DFT results

Q: What does PBE+D3 give for YAB (YAl3(BO3)4) in R32?
A: The longitudinal sound speed is 9.12 km/s, the transverse acoustic velocity is 4.81 km/s and the ΘD is 756 K.
When it is measured, the Debye temperature is 820 K (calorimetric, approximate, from specific heat at 1.5-25 K).

Q: What does BEEF-vdW give for fluorite-type CoSi2 in Fm-3m?
A: The longitudinal sound speed is 7.30 km/s, the transverse acoustic velocity is 3.63 km/s and the ΘD is 513 K.
In experiments on it, the Debye temperature is 520 K (calorimetric, low-temperature specific heat).

Task: estimate the BEEF-vdW result for rutile CrO2 in P42/mnm.
Answer: longitudinal sound speed 8.79 km/s, transverse acoustic velocity 4.88 km/s and ΘD 743 K

Q: What does SCAN give for rock-salt NbC?
A: The longitudinal sound speed is 8.81 km/s, the transverse acoustic velocity is 5.28 km/s and the ΘD is 773 K.
When it is measured, the Debye temperature is 742 K (from elastic constants, per gram-atom basis, average or preferred value).

Task: estimate the PBEsol result for Y₂Fe₁₄B in P4₂/mnm, tetragonal.
Answer: longitudinal sound speed 5.18 km/s, transverse acoustic velocity 3.12 km/s and ΘD 444 K
In experiments on it, the Debye temperature is 429 K (298 K).

Task: estimate the vdW-DF3-opt2 result for Lu in P63/mmc.
Answer: longitudinal sound speed 3.04 km/s, transverse acoustic velocity 1.82 km/s and ΘD 198 K
In experiments on it, the longitudinal speed of sound is 2.765 km/s (293 K), the transverse speed of sound is 1.574 km/s (293 K) and the Debye temperature is 183.2 K (calorimetric, value at 0 K).

Q: What does PBEsol give for CsSCN in Pnma?
A: The longitudinal sound speed is 2.42 km/s, the transverse acoustic velocity is 1.15 km/s and the ΘD is 124 K.
When it is measured, the Debye temperature is 132 K (from elastic constants, from room-temperature ultrasonic elastic constants).

Q: What does MS2 give for zinc-blende GaAs in F-43m?
A: The longitudinal sound speed is 5.01 km/s, the transverse acoustic velocity is 2.98 km/s and the ΘD is 345 K.
As measured, GaAs (F-43m) has a longitudinal speed of sound of 5150 m/s, a transverse speed of sound of 3.35 km/s (300 K) and a Debye temperature of 358 K (single crystal, 200 K, calorimetric).